DFT results

Formula, Space group, Case, Method, Remark, Result, experimental value
tetragonal PdCo₂, I4/mcm, -, DFT (PBEsol), doubtful, magnetization M 1.3 μ_B/atom, -
tetragonal Zr₂NbN₃, I4/mmm, +1.5% uniaxial deformation along [001], SevenNet-0 (machine-learned potential), -, average volume per atom 12 Å³/atom, -
rhombohedral ordered Mg₃Sb₁.₅As₀.₅, R3̄m, -, MACE-MPA-0 (machine-learned potential), -, Voigt–Reuss–Hill shear modulus 17.48 GPa; modulus of elasticity (Hill average) 45.88 GPa; elastic stiffness constant C11 61.70 GPa; elastic stiffness constant C12 27.68 GPa; elastic stiffness constant C13 26.76 GPa; elastic stiffness constant C33 83.16 GPa, -
tetragonal ordered Ba₀.₅Ca₀.₅HfO₃, P4/mmm, in the unit cell of BaSrHf₂O₆, HSE06@PBE, -, "calculated direct gap Eg,dir 5.483 eV", -
monoclinic Zr₂HfGeO₈, Cm, in the unit cell of Zr₂TiGeO₈, BLYP, -, "calculated direct gap Eg,dir 3.926 eV", -
monoclinic ordered ScGa₀.₅Al₀.₅O₃, Cm, +0.75% uniaxial deformation along [100], SevenNet-0 (machine-learned potential), -, strain energy 0.268 meV/atom; σ_uniaxial (tensile > 0) 1.018 GPa, -
orthorhombic WMoRuB₂, Cmmm, -, DFT (PBE), doubtful: it includes the strain energy of another functional's geometry, E_f -0.3 eV/atom, -
MgCu3O4, Amm2, -, rev-vdW-DF2, -, mass density 5.005 g/cm3; mean distance to the closest neighbouring atom 1.947 Å; lattice constant a 3.218 Å; b-axis length 6.387 Å; lattice parameter c 9.004 Å; mean distance between the copper site and the 4 closest atoms 1.959 Å, -
rhombohedral Zr₂IrAuSn₂, R3m, -, MACE-MPA-0 (machine-learned potential), -, average volume per atom 22 Å³/atom, -
monoclinic W₂MoGeSi₅, Cm, -, DFT (PBE), -, DOS within ~0.2 eV of EF 0.112 states/eV per atom, -
orthorhombic Si₂N₂O, Cmc2₁, -1% uniaxial deformation along [001], MS2, -, electron effective mass 0.45 m_0, -
orthorhombic HfWTi₂O₈, Cmm2, -, DFT (PBEsol), -, lattice constant a 6.595 Å; b-axis length 6.705 Å; lattice parameter c 6.043 Å; mass density 7.284 g/cm3; mean distance to the closest neighbouring atom 1.966 Å, -
orthorhombic Ag₉InSnBi, Amm2, -0.75% uniaxial deformation along [100], MACE-MPA-0 (machine-learned potential), -, strain energy 0.097 meV/atom; σ_uniaxial (tensile > 0) -0.201 GPa, -
rhombohedral Fe₂PI, R3̄m, -, MACE-MPA-0 (machine-learned potential), without LO-TO splitting, highest phonon wavenumber at q = 0 (without LO–TO splitting) 304 1/cm, -
orthorhombic ordered AlSe₀.₅S₀.₅, Pmn2₁, -, DFT (PBE), -, "lowest Γ-point phonon frequency excluding acoustic modes (imaginary reported as negative) 67.59 1/cm; orientationally averaged electronic relative permittivity εr,∞ 6.260; long-wavelength index of refraction (isotropic average) 2.502", -
cubic NaBiHf₂O₆, Fm3̄m, -, r2SCAN meta-GGA, -, calculated energy band gap 1.4 eV, -
SrAl2ZrO6, Imm2, -0.8% biaxial strain in the (001) plane, MACE-MPA-0 (machine-learned potential), -, average volume per atom 11 Å³/atom, -
antifluorite K₂O, -, -, DFT-LDA, -, average volume per atom 20 Å³/atom, volume = 22.22 Å³/atom (diffraction)
SiC, P3m1, "+3% uniaxial strain along [0001], other dimensions held", r2SCAN meta-GGA, -, electron effective mass 0.35 m_0, unstrained SiC (phase not stated): electron mass = 0.6 m_e (mean value)
wurtzite CdS, -, -, PET-OMAD-S (machine-learned potential), -, Voigt–Reuss–Hill shear modulus 16.61 GPa; modulus of elasticity (Hill average) 45.62 GPa; elastic stiffness constant C11 83.30 GPa; elastic stiffness constant C12 52.23 GPa; elastic stiffness constant C13 44.03 GPa; elastic stiffness constant C33 94.26 GPa, "shear modulus = 15 GPa (hexagonal, polycrystal, 293 K), Young's modulus = 42 GPa (hexagonal, polycrystal, 293 K), C11 = 83.1 GPa (wurtzite), C12 = 58.1 GPa (hexagonal, single crystal, constant electric field), C13 = 46.3 GPa (wurtzite), C33 = 94.8 GPa (greenockite, single crystal, 298 K, constant electric field)"
beta-Si₃N₄, P6₃/m, pressure: 8 GPa, DFT (PBE), -, average volume per atom 10 Å³/atom, "Si3N4 (P63/m) at ambient pressure: volume = 10.40 Å³/atom (295 K, diffraction)"
tetragonal PbSiGe₂, P4̄m2, in the unit cell of SnSiGe₂, DFT (PBEsol), -, Voigt–Reuss–Hill shear modulus 29.37 GPa; modulus of elasticity (Hill average) 77.33 GPa; elastic stiffness constant C11 114.3 GPa; elastic stiffness constant C12 42.69 GPa; elastic stiffness constant C13 55.54 GPa; elastic stiffness constant C33 96.16 GPa, -
CoTe, P63/mmc, -, DFT (PBEsol), -, average volume per atom 17 Å³/atom, -
tetragonal KCuCl₂, P4/mmm, -, SevenNet-l3i5 (machine-learned potential), -, Voigt–Reuss–Hill shear modulus 12.17 GPa; modulus of elasticity (Hill average) 31.76 GPa; elastic stiffness constant C11 43.18 GPa; elastic stiffness constant C12 27.03 GPa; elastic stiffness constant C13 12.25 GPa; elastic stiffness constant C33 55.35 GPa, -
TiSi5N8, R-3m, -, MACE-MPA-0 (machine-learned potential), -, B0 294 GPa, -
tetragonal Mn₄AuZn₃, P4/mmm, -, MACE-MPA-0 (machine-learned potential), -, lowest Γ-point phonon frequency excluding acoustic modes (imaginary reported as negative) 72.28 1/cm, -
MnGeO₃ ilmenite, -, pressure: 15 GPa, HSE06 hybrid DFT, -, calculated energy band gap 3.8 eV, -
tetragonal CsLiSnN₂, P4̄m2, ε_biax = +1% in the (001) plane, PBEsol+D3(BJ), -, electron effective mass 0.21 m_0, -
theta-Al2O3, C2/m, +1% biaxial strain in the (001) plane, DFT (PBE), -, strain energy 2.330 meV/atom; mean biaxial stress (tension positive) 3.846 GPa, -
tetragonal Ga₂AlP₃, I4̄m2, -, DFT (PBE), -, average volume per atom 21 Å³/atom, -
monoclinic ordered Zr₀.₂₅Ti₀.₇₅N, C2/m, ε_biax = +2% in the (010) plane, MACE-MPA-0 (machine-learned potential), -, strain energy 10.69 meV/atom; mean biaxial stress (tension positive) 8.082 GPa, -
rhombohedral GaP, R3̄m, -, DFT (PBEsol), -, lattice constant a 3.827 Å; lattice parameter c 19.07 Å; mass density 4.148 g/cm3; mean distance to the closest neighbouring atom 2.286 Å; minimum distance from Ga to any other atom 2.368 Å, "GaP (zincblende, F-43m): density = 4.13 g/cm³ (300 K)"